Computed values

crystal; symmetry; system; functional; electron-phonon coupling λ; lab value
rhombohedral C₄NZr₈; R-3m, no. 166; -; linear response in r2SCAN; 0.23; -
B1 niobium carbide; -; -; linear response in PBEsol; 0.79; electron–phonon coupling constant 0.848 (rocksalt, single crystal, by McMillan's formula, resistivity and susceptibility with McMillan equation)
monoclinic ScZr₄N₄ (scandium zirconium nitride); C2/m, no. 12; -; linear response in r2SCAN; 0.62; -
orthorhombic Ti-Zn-Al compound Ti₂Zn₃Al₃; Pmmm, no. 47; -; linear response in r2SCAN; 0.17; -
Ti2TcAl; Fm-3m; -; linear response in r2SCAN; 0.23; -
tetragonal Hf-Os compound Hf₃Os; I-42m, no. 121; -; linear response in PBEsol; 1.21; -
cubic Cu₃TiSe₄ (copper titanium selenide); P-43m, no. 215; -; linear response in r2SCAN; 0.56; -
La3RhSe2; Immm; spin-orbit: if heavy; linear response in r2SCAN; 0.53; -
orthorhombic Zr-Co-Tl compound Zr₃Co₃Tl; Cmcm, no. 63; -; linear response in PBEsol; 0.56; -
D022 TiAl3; I4/mmm; spin-orbit: if heavy; linear response in r2SCAN; 0.17; -
trigonal CO₂Ti₆; P-31m, no. 162; -; linear response in r2SCAN; 0.96; -
monoclinic TiNb₅C₅ (titanium niobium carbide); Cm, no. 8; -; linear response in PBEsol; 0.32; -
NbZn2Al; P4/mmm; -; linear response in r2SCAN; 0.14; -
ZrMo2Al4; I4/mmm; -; linear response in r2SCAN; 0.28; -
pyrite-type rhodium diselenide; Pa-3, no. 205; -; linear response in r2SCAN; 1.00; -
Zr2Cu2Zn15; R-3m; -; linear response in r2SCAN; 0.37; -
tetragonal Dy-Ag-Tl compound DyAgTl₂; I4/mmm, no. 139; -; linear response in r2SCAN; 0.48; -
Sc4AsS3; I4/mmm; -; linear response in r2SCAN; 0.51; -
D022 NbNi₃; -; -; linear response in r2SCAN; 0.18; -
orthorhombic Ti₃B₄ (titanium boride); Immm, no. 71; -; linear response in r2SCAN; 0.22; -
orthorhombic Ca₂GaSi₃ (calcium gallium silicide); Imm2, no. 44; -; linear response in r2SCAN; 0.57; -
orthorhombic Tm-Pd-Al compound TmPdAl; Pnma, no. 62; -; linear response in r2SCAN; 0.32; -